Computed values

compound & space group & case & functional & remark & V/N [Å³/atom] & experimental value \\
\hline
Tl2TeO4 & I4/mmm, no. 139 & - & r²SCAN & - & 16.5 & - \\
ZnSnBi2 & Pmmn & +2% uniaxial strain along [001] & r²SCAN & - & 27.6 & - \\
NbTlBa2O6 & I4/m, no. 87 & - & PBEsol & - & 14.8 & - \\
Mn3FeB3C & Pm & +1.6% biaxial strain in the (001) plane & PET-OMat-S (machine-learned potential) & - & 8.3 & - \\
NiTa2TiSi4 & Pmm2, no. 25 & - & PBEsol & - & 14.3 & - \\
Ni5Mn3 & Cmmm, no. 65 & uniaxial strain ε = +2% along [010] & MEAM (force field) & doubtful: it relaxed to a cell whose proportions differ from the given one's by over 8% & 11.6 & - \\
Ru6Nb2Ta3Ti & P4mm, no. 99 & - & PBEsol & - & 15.3 & - \\
Al2Ga6Se5S3 & P3m1, no. 156 & - & rev-vdW-DF2 & - & 23.7 & - \\
Al3SbAs2 & P-3m1, no. 164 & ordered P-3m1 structure with 17% unlike-atom pairs & r²SCAN & - & 20.0 & - \\
Mo3TaO8 & R-3, no. 148 & - & r²SCAN & - & 10.6 & - \\
InGa6As6Sb & R3m & - & LDA & - & 23.6 & - \\
tin(IV) fluoride (SnF4) & C2/c, no. 15 & - & LDA & - & 10.8 & SnF4 (I4/mmm): volume 13.01 Å³/atom (diffraction) \\
Pd2CoSn4 & C2/m & - & MACE-MPA-0 (machine-learned potential) & - & 20.5 & - \\
Ni4Ag3Si & P4/mmm, no. 123 & at 9 GPa & r²SCAN & - & 12.4 & - \\
Co2Lu2Y2Mg3 & P2/m, no. 10 & - & PET-OMat-S (machine-learned potential) & - & 23.3 & - \\
C12H4I4O2S4 & P-1 & at 4 GPa & rVV10 & - & 14.4 & C12H4I4O2S4 (P-1) at ambient pressure: volume 17.76 Å³/atom (300 K, diffraction) \\
SnPb4Se5 & R-3m & +2.4% uniaxial strain along [1-100] & GFN1-xTB (tight binding) & - & 25.3 & - \\
In4AuPd5 & P4/mmm, no. 123 & - & MACE-MPA-0 (machine-learned potential) & - & 17.7 & - \\
L21 AlFeCo2 & - & - & PBEsol & - & 11.1 & - \\
Ir4V2Ti2ScY & C222, no. 21 & -3% (001) biaxial strain & HSE06 & - & 17.5 & - \\
ScSiGe & Cmcm, no. 63 & - & PBEsol & - & 17.1 & - \\
Sn3SeTe2 & P-3m1, no. 164 & ordered P-3m1 structure with 33% unlike-atom pairs & PBEsol & - & 29.2 & - \\
W2Ni2Si3Ge & P4mm, no. 99 & - & AM05 & - & 12.8 & - \\
Co2Sc2Mg3 & C2/m, no. 12 & - & PET-OMat-S (machine-learned potential) & - & 18.7 & - \\